* Pt$_{8}$Ni [#139]: GAM computed bandgap 0.00 eV
* Li$_{2}$UN$_{2}$ [#164], (10-11) surface, 10.5 Å film: DFT (LDA) total magnetic moment per atom 0.35 μB/atom
* VSiSb [#129]: DFT-PBEsol mean density of states in a window of roughly ±0.4 eV centred on E$_{F}$ 0.299 states/eV per atom
* Sc$_{3}$BiS$_{6}$ [#11], (010) surface, 3.8 Å film: r²SCAN+rVV10 EA 4.04 eV
* rubidium iron molybdate [#147], (10-10) surface, 14.8 Å film: DFT-PBEsol (remark: not the ground state) average distance from each atom to its closest neighbor 1.838 angstrom, height difference between the highest and lowest nuclei in the film 13.13 angstrom, smallest interatomic separation 1.627 angstrom
* BaGaAlTe$_{4}$ [#125], (100) surface, 12.6 Å film: BEEF-vdW computed bandgap 1.35 eV
* BaIr$_{4}$In$_{6}$ [#121]: MS-PBEl (remark: doubtful: it includes the strain energy of another functional's geometry) formation energy per atom -0.18 eV per atom
* Ca$_{2}$BiSbO$_{6}$ [#148], W substitutional on Sb ($\mathrm{W_{Sb}}$), 1 in 4: DFT (r2SCAN) computed largest energy gap near the Fermi level 2.070 eV, computed ε(lowest unoccupied) − ε(highest occupied) 0.000 eV
* ZrGe$_{3}$ [#63], (001) surface, 9.6 Å film: DFT (r2SCAN) average distance from each atom to its closest neighbor 2.576 angstrom, height difference between the highest and lowest nuclei in the film 7.826 angstrom, smallest interatomic separation 2.467 angstrom
* Bi2Sb2STe5 [P2/m], sheet, 1 layer: rVV10 valence band maximum below the vacuum level 5.36 eV
* Cu4As [I4/m], (110) surface, 12.3 Å film: DFT-PBEsol mean density of states in a window of roughly ±0.2 eV centred on E$_{F}$ 0.267 states/eV per atom
* Ba$_{2}$Zn$_{4}$Ga$_{3}$Ge [#21], Hg substitutional on Ga ($\mathrm{Hg_{Ga}}$) (5-fold site), 1 in 9: r²SCAN+rVV10 (remark: doubtful) ΔE$_{sub}$ 0.07 eV
* CuInGa$_{3}$ [#11]: DFT-PBEsol lowest ω$_{opt}$(Γ) (< 0 if imaginary) 38.52 cm-1
* ZrVGe [I4/mmm], (001) surface, 7.2 Å film: r²SCAN+rVV10 surface energy 1.98 J/m2
* Cd$_{2}$Hg$_{2}$STe$_{3}$ [#160], (11-20) surface, 9.0 Å film: HSEsol (remark: doubtful: it includes the strain energy of another functional's geometry) surface energy 0.18 J/m2
* AgIn$_{2}$Te$_{3}$I [#8], (010) surface, 4.4 Å film: hybrid DFT (HSE06) (remark: doubtful: it includes the strain energy of another functional's geometry) surface energy 0.21 J/m2
* tetragonal yttrium niobate: SevenNet-0 (machine-learned potential) mean atomic volume 12.8 Å³/atom [measured: YNbO4 (C2/c): volume = 12.22 Å³/atom (diffraction)]
* CdSnO3 [Pnma]: DFT-PBEsol m$_{e}$* 0.15 m0
* AgZnGa [#107]: DFT-PBEsol formation energy per atom -0.02 eV per atom
* Fe$_{3}$Ge [#221], Mn substitutional on Ge ($\mathrm{Mn_{Ge}}$), 1 in 8: SOGGA (remark: doubtful: it includes the strain energy of another functional's geometry) ΔE$_{sub}$ 1.72 eV
* SrNbNO$_{2}$ [#108], (100) surface, 11.1 Å film: DFT-PBEsol EA 3.20 eV
* Ca$_{2}$LaTaN$_{4}$ [#31]: hybrid DFT (HSE06) computed largest energy gap near the Fermi level 3.185 eV, computed ε(lowest unoccupied) − ε(highest occupied) 3.185 eV
* Ga5Al3P5As3 [Pm], Se substituting for P (site 5 of 5), 1 in 10: DFT-PBEsol computed ε(lowest unoccupied) − ε(highest occupied) 0.000 eV
* Na2SnF6 [P42/mnm], neutral Na interstitial, 36-atom cell, from the pure elements: PBEsol+D3(BJ) (remark: doubtful: it includes the strain energy of another functional's geometry) formation energy -1.16 eV
* Zr$_{5}$Pb$_{3}$Se [#193], neutral Pb interstitial ($\mathrm{Pb_{i}}$), 36-atom cell, from the pure elements: PET-MAD-S 1.6 (machine-learned potential) formation energy 5.74 eV
* Li$_{2}$CdSiS$_{4}$ [#82], (100) surface, 14.0 Å film: MS-PBEl (remark: doubtful: it includes the strain energy of another functional's geometry) surface energy 0.48 J/m2
* CaAuSb [#186], (10-10) surface, 16.1 Å film: hybrid DFT (HSE06) computed bandgap 0.45 eV
* NbIr$_{7}$ [#225], neutral C in an interstitial position ($\mathrm{C_{i}}$), 32-atom cell: rVV10 mean density of states in a window of roughly ±0.4 eV centred on E$_{F}$ 0.733 states/eV per atom
* YRe$_{4}$Si$_{2}$ [#136], Ge substitutional on Si ($\mathrm{Ge_{Si}}$), 1 in 8: PET-OMAD-S (machine-learned potential) ΔE$_{sub}$ 0.81 eV
* BaIrPdO$_{6}$ [#149], (11-20) surface, 5.2 Å film: DFT (r2SCAN) (remark: doubtful) valence band maximum below the vacuum level 5.93 eV
* Mg$_{3}$SSe$_{2}$ [#71], (100) surface, 7.6 Å film: DFT (LDA) valence band maximum below the vacuum level 5.37 eV
* RhPtPd$_{4}$, thin (001)-oriented layer, about 13 Å thick (on the ordered crystal's own axes), with Ag for the outermost Pd: DFT-PBEsol (remark: doubtful) total magnetic moment per atom 0.22 μB/atom